When CaMg2Sb2 (P-3m1) is measured, the volume is 28.51 Å³/atom (diffraction).
Q: What does GGA-PBEsol give for CaMg2Sb2 (space group P-3m1)?
A: The volume is 28 Å³ per atom.

Experiment gives Ga2O3 (C2/m) a volume of 10.44 Å³/atom (273 K, diffraction).
Task: estimate the GFN1-xTB (tight binding) result for post-perovskite Ga2O3.
Answer: volume 10 Å³ per atom

Task: estimate the GGA-PBEsol result for CaNi2Ge2 (space group I4/mmm).
Answer: volume 16 Å³ per atom

Q: What does GGA-PBEsol give for SiGe5N8 (space group Pm)?
A: The volume is 12 Å³ per atom.

Q: What does PET-MAD-S 1.6 (machine-learned potential) give for RbGaCuAs2 (space group P-4m2) (at p = 6 GPa)?
A: The volume is 23 Å³ per atom.

Q: What does GGA-PBE give for In3GaP3As (space group Imm2) (ordering with Imm2 symmetry, 50% of pairs unlike)?
A: The volume is 26 Å³ per atom.

When unstrained AlCl3 (C2/m) is measured, the volume is 22.09 Å³/atom (diffraction).
Task: estimate the PET-MAD-S 1.6+D3(BJ) (machine-learned potential) result for AlCl3 (space group C2/m) (-1.2% biaxial strain in the (001) plane).
Answer: volume 22 Å³ per atom

Task: estimate the EAM (force field) result for Fe5Ni2 (space group C2/m) ((001)-plane biaxial strain: +2.4%).
Answer: volume 11 Å³ per atom

Task: estimate the GGA-PBE result for YMoFe11 (space group Imm2).
Answer: volume 13 Å³ per atom

Task: estimate the GGA-PBE result for SrDy2MnS5 (space group I4/mcm).
Answer: volume 22 Å³ per atom

Task: estimate the r²SCAN result for Zr2WHfSi4 (space group Pm).
Answer: volume 16 Å³ per atom

Measurements on InBi (P4/nmm) find a volume of 29.88 Å³/atom (diffraction).
Task: estimate the MACE-MPA-0 (machine-learned potential) result for InBi (space group Pm-3m).
Answer: volume 29 Å³ per atom

Task: estimate the GGA-PBEsol result for W2GeSi3 (space group C2/m) (uniaxially strained by +1.5% along [100]).
Answer: volume 14 Å³ per atom

Q: What does GGA-PBEsol give for BaAgNiP2 (space group I-4m2)?
A: The volume is 20 Å³ per atom.

Q: What does GGA-PBEsol give for Cd8S5Se3 (space group P3m1)?
A: The volume is 26 Å³ per atom.

In the lab, InGaO3 (P63/mmc) shows a volume of 11.42 Å³/atom (diffraction).
Task: estimate the r²SCAN result for InGaO3 (space group R32).
Answer: volume 11 Å³ per atom

Q: What does GGA-PBEsol give for CsNaF2 (space group P4/mmm)?
A: The volume is 22 Å³ per atom.

Task: estimate the GGA-PBEsol result for Ca2Cd2AlAs (space group P-6) (-0.5% biaxial strain in the (0001) plane).
Answer: volume 23 Å³ per atom

Q: What does PBE+U give for KCr4F13 (space group I-4)?
A: The volume is 12 Å³ per atom.

Task: estimate the MACE-MPA-0 (machine-learned potential) result for Nb2Ti3N5 (space group I4/mmm).
Answer: volume 10 Å³ per atom

Task: estimate the GGA-PBE result for Mg3FeB8 (space group Cmmm).
Answer: volume 9 Å³ per atom

Q: What does MACE-MPA-0 (machine-learned potential) give for Lu2TiAlO6 (space group I4/m)?
A: The volume is 11 Å³ per atom.

Task: estimate the SCAN result for In2Ga2AlP5 (space group R3m).
Answer: volume 22 Å³ per atom

Q: What does DFT-LDA give for Hg2SeTe (space group P3m1) (-1.2% uniaxial strain along [11-20])?
A: The volume is 31 Å³ per atom.